Calculations on Mo3S4Te2 (P3m1) ((0001) plane strained biaxially by -3%) with vdW-DF3-opt2 yield a mean atomic volume of 19.7 Å³ per atom. Calculations on Cr2MoVN4 (P-6m2) ((0001) plane strained biaxially by -0.75%) with r2SCAN+rVV10 yield a mean atomic volume of 8.5 Å³ per atom. With DFT-r2SCAN, we obtain for ordered ZnS0.5Se0.5 (R3m) (P = 4.5 GPa) a mean atomic volume of 20.0 Å³ per atom. With PET-MAD-S 1.6+D3(BJ) (machine-learned potential), we obtain for carbon dioxide (P4_2/mnm) (P = 8 GPa) a mean atomic volume of 10.3 Å³ per atom. Experimentally, CO2 (Pa-3) at ambient pressure has a volume of 14.82 Å³/atom (150 K, diffraction). Calculations on ordered Hf2.5Ti1.5Ta3 (Pm) with DFT-r2SCAN yield a mean atomic volume of 19.3 Å³ per atom. Calculations on 3R-gallium(II) selenide (P = 1.5 GPa) with rev-vdW-DF2 yield a mean atomic volume of 23.7 Å³ per atom. Measurements on GaSe (P63/mmc) at ambient pressure find a volume of 24.13 Å³/atom (diffraction). With DFT-HSE06, we obtain for KNaPH (P3m1) (+1.5% uniaxial strain along [11-20]) a mean atomic volume of 23.4 Å³ per atom. Calculations on V2Ga (Cmcm) with r2SCAN+D3(BJ)-ATM yield a mean atomic volume of 13.4 Å³ per atom. With DFT-PBEsol, we obtain for Ta2Ru4CoNi (P4/mmm) a mean atomic volume of 13.5 Å³ per atom. Calculations on KNbS2 (P-6m2) with r2SCANh+SOC yield a mean atomic volume of 20.0 Å³ per atom. Measurements on KNbS2 (P63/mmc) find a volume of 19.65 Å³/atom (diffraction). With r2SCAN+D3(BJ), we obtain for C2N2Se3 (Pnma) (P = 3 GPa) a mean atomic volume of 18.2 Å³ per atom. As measured, C2N2Se3 (Pnma) at ambient pressure has a volume of 21.99 Å³/atom (diffraction). With GFN1-xTB (tight binding), we obtain for Cu8Si (I4/mmm) a mean atomic volume of 13.9 Å³ per atom. With DFT-PBEsol, we obtain for Fe11Si (Cmmm) (at 9 GPa) a mean atomic volume of 10.4 Å³ per atom. Calculations on Ir3Sn4 (C2/m) with DFT-PBEsol yield a mean atomic volume of 19.8 Å³ per atom. Calculations on MgRuIn (Amm2) ((001) plane strained biaxially by -2.4%) with r2SCAN+D3(BJ) yield a mean atomic volume of 16.2 Å³ per atom. Calculations on V4Mo3Ru (P4/mmm) with PET-OMat-S (machine-learned potential) yield a mean atomic volume of 14.3 Å³ per atom. Calculations on Cr2PdTe6 (P-31m) (P = 4 GPa) with PET-OMat-S (machine-learned potential) yield a mean atomic volume of 23.8 Å³ per atom. With DFT-PBEsol, we obtain for chromium mononitride (I4/mmm) ((110) plane strained biaxially by +2%) a mean atomic volume of 8.7 Å³ per atom. Measurements on unstrained CrN (Fm-3m) find a volume of 8.92 Å³/atom (diffraction). With DFT-PBEsol, we obtain for Ni3In2Se2 shandite (-1% uniaxial strain parallel to [1-100]) a mean atomic volume of 16.6 Å³ per atom. With SevenNet-l3i5+D3(BJ) (machine-learned potential), we obtain for ordered RbMg0.5Cd0.5F3 (Fm-3m) a mean atomic volume of 15.5 Å³ per atom. With GAM, we obtain for TiSi3NbC5 (P3m1) (-1% uniaxial strain parallel to [0001]) a mean atomic volume of 11.5 Å³ per atom. Calculations on C3H6Cl6Si3 (P-1) (at 1 GPa) with rVV10 yield a mean atomic volume of 15.4 Å³ per atom. Experimentally, C3H6Cl6Si3 (P-1) at ambient pressure has a volume of 17.37 Å³/atom (293 K, diffraction). Calculations on Au2SnSb2 (R-3m) with MACE-MPA-0 (machine-learned potential) yield a mean atomic volume of 24.9 Å³ per atom. With r2SCAN-L, we obtain for Cu7Sb (Fm-3m) a mean atomic volume of 13.1 Å³ per atom. With DFT-PBEsol, we obtain for ordered Mo0.5W0.5RuNi2Si5 (C2) a mean atomic volume of 14.1 Å³ per atom. With CHGNet 0.3.0 (machine-learned potential), we obtain for Ba2SrRu3O9 (R-3m) (P = 3 GPa) a mean atomic volume of 13.6 Å³ per atom. Calculations on InAuAs2 (C2/m) with DFT-r2SCAN yield a mean atomic volume of 22.4 Å³ per atom. With r2SCAN+SOC, we obtain for Nb6Mg3Ag (Amm2) a mean atomic volume of 18.9 Å³ per atom. Calculations on inverse spinel magnesium orthotitanate (Imma) ((001) plane strained biaxially by +3%) with rigid-ion Morse (force field) yield a mean atomic volume of 11.2 Å³ per atom. Calculations on C6H11NO2 (P-1) with r2SCAN+D3(BJ) yield a mean atomic volume of 7.5 Å³ per atom. In the lab, C6H11NO2 (P-1) shows a volume of 8.07 Å³/atom (293 K, diffraction). With CHGNet 0.3.0 (machine-learned potential), we obtain for InTa3Bi5 (P6/mmm) ((10-10) plane strained biaxially by -1%) a mean atomic volume of 28.5 Å³ per atom. With PET-OMat-S (machine-learned potential), we obtain for RePd5 (Cmmm) (-1.2% biaxial strain in the (001) plane) a mean atomic volume of 14.9 Å³ per atom.